BiTeCl (bismuth tellurochloride) (space group P63mc), +1.5% uniaxial strain along [0001], other dimensions held / GW (G0W0@PBE) / computed electronic band gap: 1.9 eV; vs measured: unstrained BiTeCl (polar hexagonal layered, P63mc): band gap 0.7 eV (optical spectroscopy)
Mg2CrSeO8 (space group Amm2) / DFT (PBEsol) / computed electronic band gap: 2.6 eV
SiAl2 (space group I4/mmm) / DFT (PBE) / computed electronic band gap: 0.0 eV
Mo4S7Se (space group Pm), +2.25% uniaxial strain along [010] / HSE06@PBE / computed electronic band gap: 1.2 eV
InScO3 (space group P63/mmc), on the lattice of InGaO3 / hybrid DFT (HSE06) / computed electronic band gap: 4.7 eV
Pb2HfZrO6 (space group P4/mmm), at 16 GPa / DFT-LDA / computed electronic band gap: 2.4 eV
demicheleite-(I) (BiSI) (space group Pnma), -4.5% uniaxial strain along [100] / HSE06@PBE / computed electronic band gap: 2.4 eV; vs measured: unstrained BiSI (Pnma): band gap 1.5 eV (powder, room-temperature diffuse reflectance)
Mg6S4TeSe (space group P3), -3.6% biaxial strain in the (0001) plane / PBE0@PBE / computed electronic band gap: 4.2 eV
BiMn2ScO6 (space group R3), -2.4% biaxial strain in the (0001) plane / DFT (PBE) / computed electronic band gap: 0.2 eV
ordered W0.25Mo0.75C (space group P63/mmc) / DFT-LDA / computed electronic band gap: 0.0 eV
RbMgF3 (rubidium magnesium fluoride) (space group Pm-3m), on the lattice of CsMgF3 / HSE06@PBE / computed electronic band gap: 8.9 eV
PtSSe (space group P63mc), at 1 GPa / DFT-LDA / computed electronic band gap: 0.0 eV
GeSSe, sheet / DFT (PBE) (remark: doubtful: the gap is so narrow that the bands may be crossed or inverted) / computed electronic band gap: 0.1 eV
CsCl-type CsI (space group Pm-3m) / GLLB-SC / computed electronic band gap: 7.0 eV; vs measured: band gap 6.3 eV (B2 (CsCl-type))
InGaPAs (space group C2), I212121 order / DFT-LDA / computed electronic band gap: 0.4 eV
RuCo3Si8 (space group C2/m), at 1.5 GPa / AM05 / computed electronic band gap: 0.0 eV